Calculated properties

According to DFT (PBEsol), the Fe-Co-Pd compound Fe9CoPd2 (P4/mmm) ((001) biaxial strain, ε = +1.5%) has a volume of 12.0 Å³ per atom.

According to DFT (PBEsol), europium manganese cobalt arsenide (EuMnCoAs2) (I-4m2) (+1.2% uniaxial deformation along [110]) has a volume of 16.3 Å³ per atom.

At the DFT (PBEsol) level, cesium hafnium titanium chloride (Cs4HfTiCl12) (R-3m) (at 4 GPa) shows a volume of 25.0 Å³ per atom.

At the r2SCAN meta-GGA level, potassium copper oxide (K3CuO2) (Pn-3m) (at 4 GPa) shows a volume of 17.4 Å³ per atom.

At the EAM (force field) level, the Ti-Ta-Al compound TiTaAl2 (P3m1) ((0001) biaxial strain, ε = +1.2%) (remark: doubtful: it relaxed to a cell whose proportions differ from the given one's by over 8%) shows a volume of 17.9 Å³ per atom.

At the GFN1-xTB (tight binding) level, SiGe (R-3m) shows a volume of 23.2 Å³ per atom.

At the DFT (PBE) level, the Ru-Pt compound Ru3Pt (Imm2) ((001) biaxial strain, ε = +2.25%) shows a volume of 14.7 Å³ per atom.

According to PET-OMAD-S (machine-learned potential), ScBP2 (Amm2) (at 12 GPa) has a volume of 13.6 Å³ per atom.

According to MS2, zinc tantalum oxide (ZnTa2O6) (C2/m) (at 20 GPa) has a volume of 10.7 Å³ per atom. As measured, ZnTa2O6 (Pbcn) at ambient pressure has a volume of 11.32 Å³/atom (diffraction).

According to DFT (PBEsol), Y2Re4SiGeC2 (Amm2) has a volume of 15.6 Å³ per atom.

According to PET-OMAD-S (machine-learned potential), Pb3C2Ge (P3m1) (at 6 GPa) has a volume of 20.3 Å³ per atom.

At the PET-MAD-S 1.6 (machine-learned potential) level, tantalum niobium nitride (TaNbN) (P4/nmm) shows a volume of 13.0 Å³ per atom.

According to GFN1-xTB (tight binding), ruthenium cobalt silicide (RuCo3Si8) (Cmmm) ((001) biaxial strain, ε = -1.5%) has a volume of 14.2 Å³ per atom.

According to AM05, alpha-MoB2 (P6/mmm) has a volume of 8.6 Å³ per atom. Experimentally, MoB2 (P6/mmm) has a volume of 8.14 Å³/atom (diffraction).

According to MEAM (force field), the Co-Fe compound CoFe (P-1) has a volume of 11.4 Å³ per atom. In the lab, CoFe (Pm-3m) shows a volume of 11.66 Å³/atom (diffraction).

At the DFT-LDA level, CaMgCl4 (P4/mmm) shows a volume of 21.5 Å³ per atom.